Calculated properties

Calculations on Cr3Si-type V$_{3}$Pt (+2.4% biaxial strain in the (001) plane) with DFT (PBEsol) yield a cell volume per atom of 13.9 Å³/atom. In experiments on unstrained V3Pt (Pm-3n), the volume is 13.95 Å³/atom (diffraction).